Simulation summary

CdAl2SeTe3 in P1, using the ZnAl2SeTe3 cell parameters / DFT-LDA / theoretical min. direct gap: 1.674 eV
SnSiO4 in I-4 / DD-RSH-CAM / theoretical min. direct gap: 8.371 eV
ScInN2 in Pmmn, under uniaxial strain of -3% in the [001] direction / HSE06 hybrid DFT / theoretical min. direct gap: 3.443 eV
SrMoSe4 in I41/a / mBJ / theoretical min. direct gap: 0.664 eV
MgCdGe2As4 in I-4, 1 GPa / DD-r²SCANH / theoretical min. direct gap: 1.200 eV
Ge2MgSe2Te in Immm / evGW0@r²SCAN / theoretical min. direct gap: 1.240 eV
MgZn3Sn4As8 in P1 / HSE06 hybrid DFT / theoretical min. direct gap: 0.811 eV
InGa5Sb6 in R3 / evGW@r²SCAN / theoretical min. direct gap: 0.630 eV
AgAuZnSiSe4 in I-4 / HISS+SOC / theoretical min. direct gap: 1.406 eV / harmonic mean of the directional hole effective masses: 0.324 mₑ / Voigt–Reuss–Hill shear modulus: 20.03 GPa / modulus of elasticity (Hill average): 54.42 GPa / elastic stiffness constant C11: 80.58 GPa / elastic stiffness constant C12: 52.54 GPa
zircon-type lutetium vanadate in I41/amd, 6 GPa / HSE06 hybrid DFT / theoretical min. direct gap: 4.527 eV [observed: LuVO4 (I41/amd): optical gap = 3.76 eV (at an unstated temperature, by optical absorption, on a single crystal)]
Cs3Li2I5 in Imm2 / r²SCANh+SOC / theoretical min. direct gap: 4.702 eV
Cs2KRhCl6 in Fm-3m / DFT (PBEsol) / theoretical min. direct gap: 1.656 eV
Sr3Ti2SnO9 in P-3m1, under uniaxial strain of -2.4% in the [11-20] direction / GW (G0W0@r²SCAN) / theoretical min. direct gap: 4.562 eV
In2GaF5 in I4mm, +2% uniaxial strain along [110], other dimensions held / TASK / theoretical min. direct gap: 4.619 eV
CsLaSeTe in R3m / HSE06 hybrid DFT / theoretical min. direct gap: 2.879 eV
Pb2Cd3STe4 in R3m / GW (G0W0@r²SCAN) / theoretical min. direct gap: 1.994 eV
Al4PAs3 in I-42m / HSE06 hybrid DFT / theoretical min. direct gap: 2.137 eV
LaAuO2 in R-3m, +1.5% biaxial strain in (0001), no Poisson relaxation / DD-r²SCANH / theoretical min. direct gap: 4.570 eV
Sr4SbTe2Cl in I4/mmm, -2.4% biaxial strain in the (100) plane / DFT-LDA / theoretical min. direct gap: 0.868 eV
Mg2STe in P3m1, under uniaxial strain of -2% in the [0001] direction / GLLB-SC / theoretical min. direct gap: 3.558 eV
chalcopyrite magnesium silicon diphosphide, [100]–[001] shear strain: +2.25% / r²SCAN+D4 / theoretical min. direct gap: 1.585 eV [observed: unstrained MgSiP2 (chalcopyrite, I-42d): band gap = 2.03 eV (298 K, pseudodirect, E perpendicular to c, photoconductivity)]
Cs2NaLiS2 in P-4m2 / DD-PBE0 / theoretical min. direct gap: 4.369 eV
CdSnP2 in I-42d, on the lattice of ZnSnP2 / HSE06 hybrid DFT / theoretical min. direct gap: 1.862 eV [observed: unstrained CdSnP2 (I-42d): band gap = 1.23 eV (77 K, direct, A transition, photoluminescence)]
InAlSe3 in R3c / HLE17 / theoretical min. direct gap: 0.560 eV
Sc2O2S (scandium oxysulphide) in P-3m1, +3% isotropic strain within the (0001) plane / WC / theoretical min. direct gap: 2.846 eV
Sr4SnTe5 in I4/mmm, [001] axis strained by +1.5%, remaining dimensions unchanged / GW (G0W0@PBE) / theoretical min. direct gap: 1.220 eV
RaGa2Br6 in R3 / rVV10 / theoretical min. direct gap: 2.698 eV
Rb2AuCuSe2 in C2/m / HSE06 hybrid DFT / theoretical min. direct gap: 2.389 eV
CsSnCl3 (caesium tin chloride) in I4/mcm, using the CsSnBr3 cell parameters / SCAN+rVV10 / theoretical min. direct gap: 1.501 eV [observed: unstrained CsSnCl3 (cubic perovskite, Pm-3m): band gap = 2.83 eV (powder, 300 K, UV-visible diffuse reflectance)]
Cs2Bi2O5 in P1, [100] axis strained by -2.25%, remaining dimensions unchanged / GW (G0W0@PBEsol) / theoretical min. direct gap: 3.263 eV
CsNaY2Se4 in P-6m2 / DFT (PBEsol) / theoretical min. direct gap: 2.393 eV
CdHgZn5S7 in R3m / DFT (PBEsol) / theoretical min. direct gap: 0.895 eV